Q: What does DFT-r2SCAN give for RhPdSn4 (P4/mmm)?
A: The formation energy from the elements is -0.37 eV atom⁻¹.

Task: estimate the r2SCAN+rVV10 result for FrTl₃Br₄ (Cmmm).
Answer: mh* along a 1.0 m0, effective hole mass along the crystallographic c axis 1.3 m0 and effective hole mass parallel to b 1.6 m0

Q: What does r2SCAN+rVV10 give for MnTc₂O₈ (C2/m)?
A: The mh* along a is 6.1 m0 and the effective hole mass parallel to b is 12 m0.

As measured, ZnIn2Se4 (alloy, I-42m) has a smallest direct gap of 1.82 eV. As measured, ZnIn2Se4 (defect chalcopyrite, I-4) has a band gap of 1.82 eV (298 K).
Task: estimate the DFT-HSE06 result for ZnIn₂Se₄ (Fd3̄m).
Answer: calculated direct band gap 1.32 eV and calculated band gap including spin-orbit coupling 1.13 eV

Q: What does DFT-r2SCAN give for Ba₂CaPd₄Sn₃ (P4̄m2)?
A: The calculated density is 7.22 g/cm^3.

Q: What does DFT-r2SCAN give for BaYIn₂ (P4/mmm)?
A: The smallest indium–indium separation d_min is 3.25 Å, the Y–In nearest-neighbor distance is 3.26 Å and the Ba–In nearest-neighbor distance is 3.70 Å.

Q: What does DFT-r2SCAN give for LaPd₆Cu₆ (Immm)?
A: The electric field gradient (EFG) Vzz at lanthanum nuclei is 0.73 ×10²¹ V/m², the La quadrupolar asymmetry parameter ηQ is 0.50, the absolute value of the nuclear quadrupole coupling constant of lanthanum is 3.62 MHz and the highest La NQR frequency is 0.756 MHz.

Task: estimate the r2SCAN+U result for Ni3O4 (C2/m).
Answer: DOS at the Fermi level 0.033 per eV per atom

Q: What does DFT-HSE06 give for Tl₃Dy₂AcTe₆ (C2/m) (remark: 4f levels left out)?
A: The calculated direct band gap is 1.84 eV, the calculated band gap including spin-orbit coupling is 1.08 eV and the calculated Eg^dir (with SOC) is 1.62 eV.

Q: What does DFT-r2SCAN give for MnPt₉In₂ (P4/mmm)?
A: The formation energy from the elements is -0.45 eV atom⁻¹.

Q: What does DFT-r2SCAN give for Nb6ZnIn (Cmmm)?
A: The imaginary part of the interband dielectric function at 0.5 eV is 53, the imaginary part of the interband dielectric function at 0.75 eV is 51, the imaginary part of the interband dielectric function at 1 eV is 48, the imaginary part of the interband dielectric function at 1.25 eV is 43, the imaginary part of the interband dielectric function at 1.5 eV is 38 and the imaginary part of the interband dielectric function at 2 eV is 31.

Q: What does DFT-r2SCAN give for GaTaO₄ (Pna2₁)?
A: The effective hole mass parallel to b is 2.7 m0, the mh* along a is 7.7 m0 and the effective hole mass along the crystallographic c axis is 8.9 m0.

Task: estimate the r2SCAN+rVV10 result for Rb2LiBaBr5 (Cmc21).
Answer: electron band mass 0.95 m0

Q: What does r2SCAN shifted to the HSE06 gap give for HgCrTeO₆ (C2/c)?
A: The long-wavelength index of refraction is 2.10, the electronic dielectric constant is 4.39, the refractive index at 589 nm is 2.17, the optical anisotropy Δn in the long-wavelength limit is 0.136, the optical birefringence at 589 nm is 0.156 and the reciprocal dispersive power is 17.

Q: What does DFT-HSE06 give for Cs3La2TbSe6 (C2/m) (remark: 4f levels left out)?
A: The calculated direct band gap is 3.06 eV.

Q: What does DFT-r2SCAN give for Y₄N₂S₃ (C2/c)?
A: The Y 4d orbital occupancy per atom is 1.6, the DOS-weighted average of E − E_VBM over occupied Y 4d states is -2.28 eV, the N 2p orbital occupancy per atom is 4.1, the DOS-weighted average of E − E_VBM over occupied N 2p states is -1.30 eV, the S 3p orbital occupancy per atom is 4.8 and the DOS-weighted average of E − E_VBM over occupied S 3p states is -2.40 eV.

Q: What does r2SCAN+rVV10 shifted to the HSE06 gap give for AsTeAt (P3m1)?
A: The calculated absorption edge offset above Eg is 0.15 eV, the absorption threshold for vertical transitions at α = 10 μm⁻¹ is 1.44 eV, the absorption coefficient at 589 nm from direct transitions is 51 per μm and the photovoltaic efficiency limit of a 0.5 μm film from direct optical transitions is 28.6 %.

Q: What does DFT-HSE06 give for MgZn₇O₈ (Cm)?
A: The calculated energy band gap is 2.82 eV.

Q: What does DFT-r2SCAN give for TiCuGe (Pnma)?
A: The ⟨q_Bader⟩(Ti) is 1.34 e, the ⟨q_Bader⟩(Cu) is -0.32 e and the ⟨q_Bader⟩(Ge) is -1.02 e.

Task: estimate the r2SCAN+U+rVV10 result for K₂PbCrCl₆ (P1̄).
Answer: net magnetization 0.00 μB/atom

Q: What does DFT-r2SCAN give for MoCrGaC (P6̄m2)?
A: The site-averaged Cr spin moment (incl. induced contributions) is 2.07 μB.

Q: What does DFT-r2SCAN give for CuPN2 (I-42d)?
A: The energy separation ΔE to the next valence band is 0.02 eV.

Q: What does r2SCAN+rVV10 give for Pr₂OCl₃ (C2/m)?
A: The electron effective mass me* at 18° to [101̄] is 2.7 m0, the electron effective mass along b is 3.3 m0 and the electron effective mass me* at 6° to [101] is 4.4 m0.

Q: What does DFT-r2SCAN give for Sc₂Ni₃In₅ (Cmc2₁)?
A: The Sc 3d orbital occupancy per atom is 1.8, the normalized first moment of the occupied Sc 3d projected density of states about EF is -1.75 eV, the Ni 3d orbital occupancy per atom is 8.9, the normalized first moment of the occupied Ni 3d projected density of states about EF is -1.72 eV, the In 5s orbital occupancy per atom is 1.1 and the normalized first moment of the occupied In 5s projected density of states about EF is -5.95 eV.

Task: estimate the DFT-r2SCAN result for La₂CoAl₈ (P4/mmm).
Answer: DOS at the Fermi level 0.32 per eV per atom

Task: estimate the DFT-r2SCAN result for V₂FePd (P4/mmm).
Answer: ⟨q_Bader⟩(V) 0.87 e, ⟨q_Bader⟩(Fe) -0.85 e and ⟨q_Bader⟩(Pd) -0.89 e

Task: estimate the DFT-r2SCAN result for SrPt₂Sn₂ (P2₁/m).
Answer: width of the energy range where the principal components of Re ε differ in sign 0.00 eV and interband ε2 averaged over 800–2500 nm 41

Task: estimate the r2SCAN+rVV10 result for K₂BaSn₂S₄ (C2/m).
Answer: V/N 29.5 Å³ per atom

Q: What does DFT-r2SCAN give for Ta₂Rh₂GaSb (I4̄2d)?
A: The elastic constant C11 is 268 GPa, the elastic constant C12 is 145 GPa, the elastic constant C13 is 145 GPa, the elastic constant C33 is 264 GPa, the elastic constant C44 is 87.3 GPa and the elastic constant C66 is 88.8 GPa.

Task: estimate the r2SCAN+U result for CaMgMnO₄F (C2/c).
Answer: electric field gradient (EFG) Vzz at fluorine nuclei -3.54 ×10²¹ V/m² and F quadrupolar asymmetry parameter ηQ 0.61

Q: What does DFT-r2SCAN give for La3Au4Ga7 (C2/m)?
A: The average atomic basin volume of lanthanum from Bader analysis is 21.6 Å³, the average atomic basin volume of gold from Bader analysis is 25.3 Å³ and the average atomic basin volume of gallium from Bader analysis is 17.8 Å³.

Task: estimate the DFT-r2SCAN result for PuPdPH (P6̄m2).
Answer: Pd–H nearest-neighbor distance 1.96 Å, Pd–P nearest-neighbor distance 2.43 Å and Pu–H nearest-neighbor distance 2.43 Å